{"formula": "RbLiPtF6", "sg": "P312, No. 149", "xc": "PBEsol+SOC", "computed Eg^dir [eV]": 2.491}
{"formula": "C2Cl2FNS", "sg": "P212121, No. 19", "case": "(001) biaxial strain, ε = +1.2%", "xc": "r²SCAN+rVV10", "computed Eg^dir [eV]": 3.967}
{"formula": "Cs2InF5", "sg": "P4/mmm, No. 123", "case": "+1.5% (001) biaxial strain, out-of-plane dimension fixed", "xc": "LDA", "computed Eg^dir [eV]": 4.895}
{"formula": "HfZr2S3Se3", "sg": "Cm, No. 8", "case": "(001) biaxial strain, ε = -0.8%", "xc": "rev-vdW-DF2", "computed Eg^dir [eV]": 0.672}
{"formula": "C4H5BrN2O", "sg": "P-1", "case": "at 2 GPa", "xc": "rVV10", "computed Eg^dir [eV]": 3.370}
{"formula": "alpha-niobium(IV) oxide", "case": "+1.2% shear deformation between [001] and [110]", "xc": "HSE", "computed Eg^dir [eV]": 1.602, "E_strained − E_unstrained [meV per atom]": 0.505, "tangential stress [GPa]": 1.127}
{"formula": "Sb2WO6", "sg": "C2/m, No. 12", "xc": "GGA-PBEsol", "computed Eg^dir [eV]": 1.369, "lab value": "Sb2WO6 (P-1): band gap 2.38 eV (nanostructure, UV-vis absorption edge of a suspension)"}
{"formula": "C6H6O7", "sg": "P212121, No. 19", "xc": "optB86b-vdW", "computed Eg^dir [eV]": 4.424}